Compound  Space group  Case  Theory  Remark  Result  experiment
SrPbSO6  P312, trigonal  -  PBEsol  -  calculated band gap 1.5 eV  -
La2GaCu3O6  C2/m, monoclinic  -  PBEsol  doubtful: it relaxed to a cell whose proportions differ from the given one's by over 8%  relative permittivity εr (electronic contribution, averaged over directions) 5.501; zero-frequency electronic refractive index (directional average) 2.345  -
Ni3Pd  Pm-3m, cubic  in the Ni3Fe lattice  PBEsol  -  lowest zone-centre optic mode frequency (negative when imaginary) 202.5 cm⁻¹  -
KCuTe  P-6m2, hexagonal  -  RPA@r2SCAN  -  E_f -0.7 eV atom⁻¹  -
H4SnNBr3  R3, rhombohedral  -  GAM  -  ΘD (elastic) 124.5 K  -
Cu2ZnSiS2Te2  C2, monoclinic  -  r2SCAN  -  volume 22 Å³ per atom  -
CsRbLi2Br2Cl2  Amm2, orthorhombic  -  r2SCAN  -  E_f -2.1 eV atom⁻¹  -
Cu2GaBSe4  I-4, tetragonal  -  PBEsol  -  elastic stiffness coefficient c13 67.15 GPa; elastic stiffness coefficient c33 117.1 GPa; elastic stiffness coefficient c44 50.91 GPa; VRH Poisson's ratio 0.298; polycrystalline P-wave velocity 4.859 km/s; shear sound speed (polycrystalline) 2.604 km/s  -
Ta2CoIr3  R-3m, rhombohedral  -  r2SCAN  doubtful: the cells may be in different spin or electronic states, so their differences needn't come from the stated change  volume 15 Å³ per atom  -
BaScGa  P4/nmm  -  r2SCAN  -  E_f -0.5 eV atom⁻¹  -
ordered CdS0.4Se0.6  I-4m2, tetragonal  -  PET-OMat-S (machine-learned potential)  -  average lattice thermal conductivity at room temperature 9.066 W/(m·K); κph(300 K) perpendicular to the c axis 9.944 W/(m·K); average κL at room temperature (isotopically pure) 9.272 W/(m·K)  -
TiS3  Cmcm  +1.5% biaxial strain in the (010) plane, other dimensions held  LDA  without LO-TO splitting  highest optical phonon frequency at Γ 548 cm⁻¹  unstrained TiS3 (monoclinic, P21/m): highest zone-centre phonon = 556 cm⁻¹ (300 K, Raman spectroscopy)
LiZrPtGa  F-43m  +1.5% biaxial strain in the (001) plane  optB88-vdW  -  strain energy 3.109 meV/atom; average in-plane stress (σxx + σyy)/2 (tensile > 0) 2.154 GPa  -
Ti2As  P-62m, hexagonal  -  PBEsol  doubtful: the average over energy may be far from the value at the Fermi level itself, and can even change the other way  N(E) within ~0.2 eV of EF 1.150 states/eV per atom  -
Pt3Se4Te2  C2/m, monoclinic  -  rMGGAC  -  N(E) within ~0.4 eV of EF 0.257 states/eV per atom  -
SrAgIn  Imm2  -  PBEsol  -  lowest zone-centre optic mode frequency (negative when imaginary) 64.30 cm⁻¹; λ 0.302; 300 K electron mean free path 8.292 nm  -
CsRbLa2O4  P-6m2, hexagonal  (0001)-plane biaxial strain: -1.5%  HSE06  -  calculated smallest direct gap 4.478 eV  -
CrW3Sb8  P422  -  r2SCAN  not the ground state  N(E) within ~0.4 eV of EF 0.611 states/eV per atom; spin polarisation in the vicinity of the Fermi level -4.74 %; highest Gamma-point phonon wavenumber of the calculated cell 183.8 cm⁻¹; maximum local spin moment 3.537 μB; energy of mixing ΔE_mix (reference states: CrSb2 and WSb2, both in space group I4/mcm) -13.10 meV/atom  -
ZrTa2SiC2  P6_3mc, hexagonal  -  HSE06  -  calculated band gap 0.0 eV  -
CaZn4Se5  I-4m2, tetragonal  -  PET-MAD-S 1.6 (machine-learned potential)  -  E_f -1.1 eV atom⁻¹  -
In2Ga3As2Sb3  R3m, rhombohedral  +1% biaxial strain in (10-10), no Poisson relaxation  PBEsol  without LO-TO splitting  highest optical phonon frequency at Γ 239 cm⁻¹  -
Al4NP2Bi  Pmm2, orthorhombic  in the Ga4NP2Bi lattice  PBEsol  -  N(E) within ~0.2 eV of EF 0.296 states/eV per atom  -
ScCdAlO4  R3m, rhombohedral  -  r2SCAN  -  volume 12 Å³ per atom  -
D019 Ti3Sn  P63/mmc  -  HSE12s  -  calculated band gap 0.0 eV  -
GaAl3AsP2Sb  Cm, monoclinic  -  LDA  -  volume 23 Å³ per atom  -
CaP4  P21/c  -  PBEsol  -  volume 23 Å³ per atom  -
Ba3Sb2O8  R-3m, rhombohedral  -  r2SCAN+D3(BJ)  -  E_f -2.4 eV atom⁻¹  -
Ta2CoRu5  I4/mmm, tetragonal  -  WC  -  N(E) within ~0.2 eV of EF 1.113 states/eV per atom  -
HgCd3Se3Te  P3m1, trigonal  -  HSE06  -  lowest zone-centre optic mode frequency (negative when imaginary) 22.18 cm⁻¹  -
LiCuAl2Se4  I-4, tetragonal  -  LC-ωPBE  -  volume 22 Å³ per atom  -
HfPdCuSn  F-43m, cubic  -  r2SCAN  -  N(E) within ~0.2 eV of EF 0.317 states/eV per atom; average Fermi velocity 7.424 10⁵ m/s  -
HfZr2N4  Cm  -  r2SCAN  -  average electron effective mass 0.63 m0  -